r2SCAN+rVV10 gives Tl2SnS3 in C2/m a formation energy of -0.50 eV atom⁻¹.
When Mg (P63/mmc) is measured, the bulk modulus is 35.5 GPa. r2SCANh predicts that alpha-Mg has a bulk modulus of 40 GPa.
Experimentally, GdPd3 (Pm-3m) has a = 4.08 Å (diffraction). PBE+D3 gives GdPd3 in Pm-3m a cell length a of 4.086 Å.
Experiment gives PbRh (P6/mmm) a = 5.678, c = 4.428 Å (diffraction). r2SCAN gives CoSn-type PbRh a cell length a of 5.707 Å and a unit-cell parameter c of 4.468 Å.
Experiment gives InYBa2Se5 (Cmc21) a = 4.252, b = 18.74, c = 13.271 Å (153 K, diffraction, on the paper's own axes). PBE predicts that InYBa2Se5 in Cmc21, no. 36 has a cell length a of 4.303 Å, a b of 19.117 Å and a unit-cell parameter c of 13.482 Å.
HSE06+D3 predicts that Ca5B3O9F in Cm, no. 8 has a calculated smallest direct band-gap energy Eg,dir of 6.15 eV.
In experiments on RhTi (phase not stated), the formation enthalpy is -143 kJ/mol (calorimetry at 1400 K, high-temperature mixing calorimetry). vdW-DF3-opt2 gives tetragonal RhTi a formation energy of -0.75 eV atom⁻¹.
HSE06+D3 predicts that Cs2KMnF6 in Fm-3m has a G (polycrystalline average) of 19.5 GPa, an isotropic modulus of elasticity E of 50.1 GPa and a ν (polycrystalline) of 0.287.
When TaLiO3 (R3c) is measured, the band gap is 4.7 eV. revPBE+D3 predicts that ferroelectric TaLiO3 in R3c, no. 161 has a calculated band gap Eg of 3.93 eV.
When LaN (Fm-3m) is measured, the volume is 18.62 Å³/atom (diffraction). r2SCAN+rVV10 gives B1 LaN an atomic volume of 18.5 Å^3/atom.
In the lab, Mo5Si3 (I4/mcm) shows a formation enthalpy of -309.8 kJ/mol (tetragonal). HSE06+D3 gives tetragonal Mo5Si3 in I4/mcm, no. 140 a formation energy of -0.51 eV atom⁻¹.
r2SCANh predicts that CdI2-type VCl2 in P-3m1, no. 164 has a calculated band gap Eg of 3.88 eV.
r2SCANh gives corundum-type Mg4Ta2O9 in P-3c1 (on the r2SCAN structure) a calculated smallest direct band-gap energy Eg,dir of 5.73 eV.
PBEsol predicts that defect chalcopyrite Ga2HgSe4 has a formation energy of -0.48 eV atom⁻¹.
PBEsol predicts that EuK2GeSe5 in P21/c, no. 14 has a formation energy of -1.04 eV atom⁻¹.
Experimentally, PbPd3 (Pm-3m) has a formation enthalpy of -118 kJ/mol (give or take 0.032, by direct synthesis calorimetry). MACE-MPA-0 (a learned potential that was trained on PBE), at its own relaxed structure and not DFT's gives L12 PbPd3 a formation energy of -0.29 eV atom⁻¹.
PBE+D3 predicts that MnTbO3 in Pnma, no. 62 has a formation energy of -2.72 eV atom⁻¹.
r2SCAN+rVV10 with independent particles and HSE06's gap, where absorption reaches 1 per μm predicts that vacancy-ordered double perovskite SnRb2Br6 in Fm-3m, no. 225 (r2SCAN+rVV10 optimized structure) has a calculated optical gap of 2.76 eV.
Experiment gives SnCdAs2 (I-42d) a band gap of 0.26 eV. PBE0 gives chalcopyrite SnCdAs2 a calculated smallest direct band-gap energy Eg,dir of 0.76 eV.
Experimentally, Ag2Lu (I4/mmm) has a = 3.628, c = 9.113 Å (MoSi2 type). vdW-DF3-opt2 predicts that Ag2Lu in I4/mmm, no. 139 has a cell length a of 3.633 Å and a unit-cell parameter c of 9.071 Å.
BEEF-vdW gives BaV2O6·H2O in P212121, no. 19 an atomic volume of 14.7 Å^3/atom.
When TlCl (Pm-3m) is measured, the volume is 29.68 Å³/atom (diffraction). LAK gives CsCl-type TlCl an atomic volume of 30.0 Å^3/atom.
Experimentally, MnWO4 (P2/c) has a highest zone-centre phonon of 885 cm⁻¹ (wolframite, highest Raman-active mode (Ag); infrared modes not listed, Raman spectroscopy). r2SCAN gives MnWO4 in P2/c (remark: without LO-TO splitting) a highest optical phonon frequency at Γ of 843 1/cm.
In experiments on CoZr2 (I4/mcm), a = 6.364, c = 5.518 Å (diffraction). rVV10 gives CoZr2 in I4/mcm, no. 140 a cell length a of 6.366 Å and a unit-cell parameter c of 5.541 Å.